DFT results

[GGA-PBE] chalcopyrite magnesium silicon phosphide: lowest optical phonon at the zone centre (negative if imaginary) = 122.3 cm⁻¹, mean electronic relative permittivity = 8.591, long-wavelength refractive index (mean over directions) = 2.931; vs expt.: electronic permittivity 7.622 (single crystal, along c, ellipsometry)
[GGA-PBEsol] ordered RuSn0.5Si0.5 in P-6m2, on the lattice of Fe2SnSi: calculated band gap = 0.00 eV
[PBE+D3] rock-salt AgBr in Fm-3m: calculated smallest direct gap = 2.569 eV; vs expt.: AgBr (phase not stated): smallest direct gap 4.44 eV (4.2 K, exciton peak plus binding energy, optical absorption)
[WC] CrBr3 (chromium(III) bromide) in R-3, -1.5% uniaxial strain along [1-100]: largest spin moment on one atom = 3.083 μB; vs expt.: unstrained CrBr3 (rhombohedral layered, R-3): ordered moment 2.74 μB (for Cr, 6 K, neutron powder diffraction)
[BLYP] AlAg2Li in P4/mmm, +0.5% biaxial strain in the (001) plane: density of states within about 0.2 eV of the Fermi level = 0.278 states/eV per atom, mean Fermi velocity = 11.47 10⁵ m/s, energy relative to the unstrained cell = 0.010 meV/atom, mean in-plane stress, positive in tension = 0.393 GPa
[optB88-vdW] PtHfSe3Te in P3m1, +1% biaxial strain in the (0001) plane: density of states within about 0.2 eV of the Fermi level = 0.144 states/eV per atom, energy relative to the unstrained cell = 2.119 meV/atom, mean in-plane stress, positive in tension = 1.302 GPa
[LDA] Zn4SSe2Te in Amm2: transverse speed of sound in a polycrystal = 2.363 km/s, elastic Debye temperature = 279.7 K
[LDA] SnGe6Pb in P3m1: density of states within about 0.2 eV of the Fermi level = 0.258 states/eV per atom
[PET-OMat-S (machine-learned potential)] GeBiSbTe4, 2D sheet, +1% biaxial strain in its plane: energy relative to the unstrained cell = 1.107 meV/atom, mean in-plane stress, positive in tension = 0.742 N/m
[HSE] ordered MoS0.5Se1.5, 2D sheet, +4% uniaxial strain along a shortest lattice vector, other dimensions held (remark: doubtful): electron affinity = 4.06 eV
[LDA] Hf2SSe2Te, 2D sheet, on the lattice of Pt2SSe2Te (remark: doubtful): work function = 5.06 eV
[GGA-PBEsol] ZnV2O6 (zinc metavanadate) in C2 (remark: doubtful): hole mass (harmonic mean over directions) = 2.568 m_e
[LDA] GeSb2SeTe3, 2D sheet (remark: doubtful): ionization energy = 5.23 eV
[GGA-PBE] AlCoMnNb in F-43m, -1% biaxial strain in the (001) plane (remark: doubtful: it includes the strain energy of another functional's geometry): energy relative to the unstrained cell = 9.339 meV/atom
[HSE] SnSi2O6 in C222, at 12 GPa: calculated band gap = 3.89 eV
[SevenNet-l3i5+D3(BJ) (machine-learned potential)] SnHf3S8 in P-3m1, +2% biaxial strain in the (0001) plane: energy relative to the unstrained cell = 8.429 meV/atom, mean in-plane stress, positive in tension = 3.010 GPa
[GGA-PBEsol] YScN2 in P3m1: mean electron mass = 0.68 m_e
[r²SCAN] cubic tricesium hexafluoroaluminate, +0.5% uniaxial strain along [110]: calculated smallest direct gap = 7.384 eV
[GGA-PBEsol] MgCd3Zn4O8 in P3m1, -2% biaxial strain in the (0001) plane: strain normal to the (0001) plane = 2.051 %
[GGA-PBEsol] hcp tungsten: volume = 16.0 Å³/atom; vs expt.: W (Im-3m): volume 15.85 Å³/atom (diffraction)
[GGA-PBEsol] CaSnO3 in Pm-3m, on the lattice of PbSnO3: mean distance to the nearest neighbour = 2.206 Å, mean distance from the Ca site to its 12 nearest neighbours = 2.882 Å
[GGA-PBEsol] GaSc2N3 in P-3m1, +0.5% biaxial strain in the (0001) plane: lowest optical phonon at the zone centre (negative if imaginary) = 117.0 cm⁻¹, mean electronic relative permittivity = 9.716, long-wavelength refractive index (mean over directions) = 3.117
[LDA] W2CSi in R-3m: density of states within about 0.2 eV of the Fermi level = 0.610 states/eV per atom, mean Fermi velocity = 5.233 10⁵ m/s
[PBE+D3(BJ)] ordered W0.5Mo0.5S2 in Pm: mean distance from the Mo site to its 8 nearest neighbours = 2.520 Å